First-principles data

ordered Sn0.2Ge0.8 [Imma], +2.4% (100) biaxial strain, out-of-plane dimension fixed | SOGGA | computed band gap: 0.0 eV
Al3Au5 [P4/mmm] | hybrid DFT (HSE06) | computed band gap: 0.0 eV
Ga3AlNbZr [R3m] | DFT-PBEsol | computed band gap: 0.0 eV
TaNbCuAl3 [R3m], +1% uniaxial strain along [1-100] | mBJ | computed band gap: 0.0 eV
8H-SiC [P63mc] | DD-RSH-CAM | computed band gap: 3.0 eV; vs experimental value: band gap = 2.86 eV (8H, indirect, exciton gap)
SnRu3Sc2 [P-3m1] | hybrid DFT (HSE06) | computed band gap: 0.0 eV
TlLiSSe [Cc] | hybrid DFT (HSE06) | computed band gap: 1.8 eV
CrMoV2 [Fm-3m], uniaxial strain ∥ [110]: +0.75% | r2SCAN-L | computed band gap: 0.0 eV
Al5Ir4W [P4/mmm] | DFT (r2SCAN) | computed band gap: 0.0 eV
MgSe [P42/mnm] | PBEsol+D4 (remark: doubtful: the cell's symmetry or starting geometry may have kept it from a lower structure) | computed band gap: 2.6 eV; vs experimental value: MgSe (zinc blende, F-43m): band gap = 4.05 eV (300 K)
RhCsRb2F6 [Fm-3m] | optB88-vdW | computed band gap: 2.2 eV
SnHgS2 [P3m1] | MGGAC (remark: doubtful: the gap is so narrow that the bands may be crossed or inverted) | computed band gap: 0.1 eV
ScInAlN3 [P3m1], -2.25% uniaxial strain along [1-100], other dimensions held | HSE12 | computed band gap: 3.2 eV
GaAlS3 [Cc] | r2SCAN+D3(BJ) | computed band gap: 2.8 eV
AlBN2 [Pc], uniaxial strain ∥ [001]: +0.5% | evGW@r2SCAN | computed band gap: 4.6 eV
Mg2AsH [R-3m] | hybrid DFT (HSE06) | computed band gap: 0.0 eV
BaRh2GaP [Fmm2] | r2SCAN+D3(BJ)-ATM+SOC | computed band gap: 0.0 eV
CrFe2Pd2 [I4/mmm] | hybrid DFT (HSE06) | computed band gap: 0.0 eV
HfPt3S8 [P-3m1], on the lattice of TiPt3S8 | r2SCAN+rVV10 | computed band gap: 0.5 eV
RhCaP [P63/mmc], lattice parameters set to CaAuP values | HSE03 | computed band gap: 0.0 eV
ordered Si0.5Ge0.25Sn0.25 [Fmm2], uniaxial strain ∥ [001]: +0.5% | optB88-vdW | computed band gap: 0.0 eV
Sn2Ca3GeTe6 [P1] | AM05 | computed band gap: 0.5 eV
LaNiSi2 [R-3m], on the lattice of SrNiSi2 | LDA (VWN) | computed band gap: 0.0 eV
4H-SnS2 | r2SCAN+D3(BJ) | computed band gap: 1.6 eV; vs experimental value: band gap = 2.22 eV (4-layer polytype, optical absorption)